{"formula": "rhombohedral K2Cr5S8", "sg": "R-3m, No. 166", "xc": "DFT-PBE", "heat of formation [eV per atom]": -0.73}
{"formula": "rhombohedral BaAl2Sb2O7", "sg": "R32, No. 155", "xc": "r²SCANh", "heat of formation [eV per atom]": -2.56}
{"formula": "monoclinic Sb2Te2Se", "sg": "P21/m, No. 11", "xc": "r²SCAN+rVV10", "volume per atom [Å^3/atom]": 32.0, "observed": "Sb2Te2Se (R-3m): volume 30.32 Å³/atom (302 K, diffraction)"}
{"formula": "tetragonal ScRe4Al8", "sg": "I4/mmm, No. 139", "xc": "DFT-r2SCAN", "crystallographic density Dx [g/cc]": 8.10, "decomposition energy (negative if stable) [meV per atom]": 29, "crystal binding energy relative to isolated atoms [eV per atom]": 5.22, "electronic DOS g(EF) [per eV per atom]": 0.37}
{"formula": "monoclinic CoOsS4", "sg": "P21/c, No. 14", "xc": "DFT-r2SCAN", "heat of formation [eV per atom]": -0.47}
{"formula": "Eu4N3Cl", "sg": "R-3m", "xc": "DFT-r2SCAN", "heat of formation [eV per atom]": -1.50}
{"formula": "olivine-type Mg2SiS4", "xc": "DFT-r2SCAN", "calculated Eg^dir [eV]": 3.46}
{"formula": "hexagonal lithium hydride", "sg": "P63/mmc, No. 194", "xc": "DFT-PBE", "volume per atom [Å^3/atom]": 9.3, "observed": "LiH (Fm-3m): volume 8.45 Å³/atom (diffraction)"}
{"formula": "rutile WO2", "sg": "P42/mnm", "case": "no spin", "xc": "DFT-PBE", "heat of formation [eV per atom]": -1.85, "observed": "WO2 (P21/c): formation enthalpy -590 kJ/mol (298 K)"}
{"formula": "RbTaF6", "sg": "R-3", "xc": "G₀W₀@r²SCAN (with r²SCAN's spin-orbit coupling added)", "calculated smallest direct gap from G0W0 with spin-orbit coupling [eV]": 11.12, "calculated G₀W₀+SOC gap difference Eg(direct) − Eg(fundamental) [eV]": 0.02}
{"formula": "orthorhombic antimony tribromide", "sg": "Pnma, No. 62", "xc": "r²SCAN+rVV10", "magnetic moment [Bohr magnetons per atom]": 0.00}
{"formula": "cubic ScZrCo2", "sg": "Fm-3m, No. 225", "case": "double counting: fixed, kelvin: 600", "xc": "PBEsol+DMFT at 600 K with a fixed double counting", "share of the density of states projected onto magnetic ions at the poorer gap edge in dynamical mean-field theory (0 if there is no gap or a wide band sets it) [%]": 0.0}
{"formula": "ReBe22", "sg": "Fd-3m", "xc": "DFT-r2SCAN", "incompressibility [GPa]": 140, "observed": "bulk modulus 155 GPa (cubic ZrZn22 type, powder, 300 K, high-pressure synchrotron x-ray diffraction)"}
{"formula": "orthorhombic Ac2TiSeS4", "sg": "Pmc21, No. 26", "xc": "r²SCAN+rVV10", "magnetic moment [Bohr magnetons per atom]": 0.00}
{"formula": "zeta-Mn2N", "sg": "Pbcn", "xc": "DFT-r2SCAN", "heat of formation [eV per atom]": -0.44}
{"formula": "Ba3HfRe2O9", "sg": "P4/mmm", "xc": "DFT-r2SCAN", "highest magnetic moment on any atom [μ_B]": 1.18, "saturation magnetisation μ_0M_s [T]": 0.28}
{"formula": "cubic Rb2AgFeF6", "sg": "Fm-3m, No. 225", "xc": "DFT-r2SCAN", "highest magnetic moment on any atom [μ_B]": 3.99, "saturation magnetisation μ_0M_s [T]": 0.00, "energy of the lowest non-ferromagnetic order relative to the ferromagnetic state [meV per magnetic atom]": -9.1}
{"formula": "NaCuAlF6", "sg": "P4mm", "xc": "DFT-r2SCAN", "highest magnetic moment on any atom [μ_B]": 0.73, "saturation magnetisation μ_0M_s [T]": 0.00, "energy of the lowest non-ferromagnetic order relative to the ferromagnetic state [meV per magnetic atom]": -48}
{"formula": "rhombohedral TbMg7", "sg": "R-3m, No. 166", "xc": "DFT-PBE", "crystallographic density Dx [g/cc]": 2.87, "decomposition energy (negative if stable) [meV per atom]": 16, "electronic DOS g(EF) [per eV per atom]": 0.45}
{"formula": "orthorhombic Cs2CuPaSe4", "sg": "Fddd, No. 70", "xc": "DFT-HSE06", "calculated Eg^dir [eV]": 2.16}
{"formula": "MgBe4CdAs4", "sg": "P-3m1", "xc": "DFT-HSE06", "magnetic moment [Bohr magnetons per atom]": 0.00}
{"formula": "cubic PN2", "sg": "Pa-3, No. 205", "xc": "DFT-PBE", "shear modulus G [GPa]": 106.5, "E [GPa]": 265}
{"formula": "trirutile magnesium antimonate", "xc": "DFT-r2SCAN", "magnetic moment [Bohr magnetons per atom]": 0.00}
{"formula": "trigonal manganese sulfide", "sg": "P3m1, No. 156", "xc": "DFT-r2SCAN", "volume per atom [Å^3/atom]": 21.3, "observed": "MnS (F-43m): volume 21.95 Å³/atom (diffraction)"}